DFT results

[PBE0+D3(BJ)] MgZn3O4 (space group P3m1, trigonal), -1.2% biaxial strain in the (0001) plane: theoretical bandgap = 3.54 eV; vs expt.: MgZn3O4 (alloy, P63mc): band gap 3.83 eV (film, optical absorption)
[DFT-LDA] B2 CoAl (space group Pm-3m, cubic): compression modulus = 211 GPa; vs expt.: bulk modulus 162 GPa
[PET-OMat-S (machine-learned potential)] YSc2InN4 (space group I-4m2): elastic constant C44 = 125.2 GPa
[GGA-PBEsol] Pb3Ge2Sn (space group P3m1): ΔEf = 0.24 eV/atom
[r²SCAN] hexagonal CdTe: theoretical bandgap = 1.20 eV; vs expt.: CdTe (P63mc): band gap 1.47 eV (film, UV-Vis absorption)
[DFT-LDA] InAlSb2 (space group P-4m2, tetragonal), at 8 GPa: lowest Γ-point phonon frequency excluding acoustic modes (imaginary reported as negative) = 12.78 cm^-1
[LAK] BaPbZr2O6 (space group Pmm2, orthorhombic), +3% biaxial strain in the (001) plane (remark: doubtful): electron band mass = 0.99 m_0
[r²SCAN] TiTa7 (space group P2/m, monoclinic): average volume per atom = 18.0 A^3/atom
[GGA-PBE] Li2MnV3O8 (space group R3m, rhombohedral), -0.5% uniaxial strain along [0001]: magnetization M = 0.57 Bohr magnetons per atom
[GGA-PBEsol] β-Li3VO4, +1.5% biaxial strain in the (001) plane, other dimensions held: theoretical direct gap Eg,dir = 4.014 eV; vs expt.: unstrained Li3VO4 (Pmn21): optical gap 3.87 eV (single crystal, UV-visible transmission edge)
[DFT-LDA] WMoSiN (space group Pmm2, orthorhombic): average volume per atom = 12.5 A^3/atom
[PET-MAD-S 1.6 (machine-learned potential)] Ga3PAs2 (space group P3m1, trigonal): elastic constant C44 = 37.94 GPa, Poisson's ratio (Voigt–Reuss–Hill average) = 0.237, empirically estimated Vickers hardness = 6.505 GPa, longitudinal wave velocity of the polycrystalline aggregate = 5.036 km/s, polycrystalline transverse sound velocity = 2.958 km/s, elastic Debye temperature θD = 348.8 K
[HSE] zinc-blende AlP (space group F-43m), +1.5% uniaxial strain along [001]: theoretical direct gap Eg,dir = 4.257 eV; vs expt.: unstrained AlP (F-43m): smallest direct gap 3.56 eV (300 K)
[optB88-vdW] WMo3S8 (space group Imm2, orthorhombic): theoretical bandgap = 0.95 eV
[mBJ] CdZn3Se2Te2 (space group Pm, monoclinic), +2.4% biaxial strain in the (001) plane: electron band mass = 0.16 m_0
[SevenNet-l3i5 (machine-learned potential)] CuPO2 (space group P4mm, tetragonal): lowest Γ-point phonon frequency excluding acoustic modes (imaginary reported as negative) = -728.5 cm^-1